Calculated properties

Q: What does r²SCANh give for SrZn7Si8Sb4As12 [P1] (spin-restricted)?
A: The calculated band gap is 1.34 eV.

Q: What does r2SCAN meta-GGA give for the (10-12) surface of calcium titanium nitride (CaTi2N3) [P-3m1] (remark: on (10−12), C next to Ca, H to N)?
A: The adsorption energy ΔE_ads of CH4 dissociated into neighboring fragments, calculated with r2SCAN is 0.28 eV.

Task: estimate the r2SCAN meta-GGA result for 2H-CuAlO2 [P6_3/mmc].
Answer: V/N 9.9 Å3/atom
When it is measured, the volume is 9.99 Å³/atom (diffraction).

Task: estimate the HSE06 (on a learned potential's structures, which DFT didn't relax again where its forces were small, with any size correction from that potential's own relaxations, and in HSE06's lattice) result for LaFeTeO6 [P-31c].
Answer: copper interstitial migration energy along the most favorable pathway (HSE06) 0.013 eV